[PET-OMat-S (machine-learned potential)] Al3P2As (C222), at 3 GPa: volume per atom = 20.9 Å3/atom
[TASK] KRb2BP2 (I4/mmm, No. 139): electron effective mass m* = 0.66 mₑ
[r2SCAN meta-GGA] WAlSe4 (C2/m, No. 12): ρ_calc = 6.703 g/cc, average nearest-neighbour interatomic distance = 2.451 Å, a = 11.46 Å, lattice parameter b = 7.087 Å, cell parameter along the c axis = 6.487 Å, ∠(a, c) of the conventional cell = 97.70 degrees
[PET-OMAD-S+D3(BJ) (machine-learned potential)] Al5PAs4 (R3m, No. 160): bulk elastic modulus = 76 GPa
[DFT-LDA] AlPO4 (P21), +1.2% biaxial strain in the (001) plane: volume per atom = 14.6 Å3/atom; vs observed: unstrained AlPO4 (P3121): volume = 12.86 Å³/atom (diffraction)
[r2SCAN meta-GGA] BaAg3Sn (Fmm2, No. 42): a = 7.088 Å, lattice parameter b = 7.114 Å, cell parameter along the c axis = 10.37 Å, ρ_calc = 7.366 g/cc, average nearest-neighbour interatomic distance = 2.921 Å, mean separation ⟨d⟩ between tin and its 5 closest neighbors = 2.758 Å
[HSE06 hybrid DFT] CsLuCdBr6 (P312, No. 149): calculated band-gap energy = 4.60 eV
[r2SCAN meta-GGA] ZrIn2Ga (I4/mmm), at 1 GPa (remark: without LO-TO splitting): top zone-centre optical mode = 194 cm-1
[r2SCAN+SOC] Ni3Sn-type Sc3In: volume per atom = 23.2 Å3/atom; vs observed: volume = 23.13 Å³/atom (diffraction)
[DFT (PBEsol)] NbMo5 (Cmmm): frequency of the lowest Γ-point optical mode (negative values denote imaginary frequencies) = 165.4 cm-1
[BLYP+D4] Be2Mg2STe3 (Pmm2, No. 25): frequency of the lowest Γ-point optical mode (negative values denote imaginary frequencies) = 40.97 cm-1, average electronic part of the relative permittivity = 5.924, direction-averaged n(0) = 2.434
[DFT (PBEsol)] CsRb2K2H5 (C2/m): ρ_calc = 2.537 g/cc, average nearest-neighbour interatomic distance = 2.858 Å, a = 13.71 Å, lattice parameter b = 4.150 Å, cell parameter along the c axis = 10.24 Å, ∠(a, c) of the conventional cell = 119.6 degrees
[LAK] In2Al2PSb3 (R3m) (remark: doubtful: it includes the strain energy of another functional's geometry): formation energy = -0.26 eV/atom
[r2SCAN meta-GGA] BaSrGa (F-43m, No. 216): ρ_calc = 3.869 g/cc, average nearest-neighbour interatomic distance = 3.450 Å, a = 7.968 Å, average of the 8 shortest interatomic distances from the Ga site = 3.450 Å
[MS-B86bl] HfZrMoIr (P4mm, No. 99): electronic density of states near the Fermi level (within about 0.2 eV) = 0.839 states/eV per atom, mean magnitude of the group velocity on the Fermi surface = 3.279 10⁵ m/s
[DFT (PBEsol)] cesium hydrosulfide (I4/m, No. 87): volume per atom = 24.4 Å3/atom
[DFT (PBEsol)] MgCd5S2Te4 (P3m1, No. 156), at 1.5 GPa (remark: without LO-TO splitting): top zone-centre optical mode = 372 cm-1
[PET-OMat-S (machine-learned potential)] BaPtSn3 (I4mm, No. 107): volume per atom = 27.9 Å3/atom
[EV93] YAgS2 (P-3m1, No. 164): average electronic part of the relative permittivity = 7.429, direction-averaged n(0) = 2.726
[HSE06 hybrid DFT] Pt2Cu5Ni (I4/mmm, No. 139) (remark: doubtful: a missing or small moment may come from starting with too little spin, or none): formation energy = -0.11 eV/atom
[DFT (PBEsol)] K2NaInBr4 (P2/m, No. 10): isotropic shear modulus μ (Hill approximation) = 7.99 GPa, Young's modulus E in the Hill approximation = 20.87 GPa, ν_VRH = 0.306, aggregate compressional wave velocity VP = 2.913 km s⁻¹, transverse wave speed cT in a polycrystalline solid = 1.539 km s⁻¹
[HSE06 hybrid DFT] BaMg2As2 (I4/mmm, No. 139), on the lattice of BaMg2P2: calculated Eg (direct) = 1.603 eV
[PET-OMAD-S (machine-learned potential)] YAu2Si2 (I4/mmm, No. 139): volume per atom = 18.0 Å3/atom
[GAM] SrO2 (Cmcm), -3% uniaxial strain along [100]: strain energy Es = 1.116 meV/atom, axial stress under uniaxial loading (tensile positive) = -0.489 GPa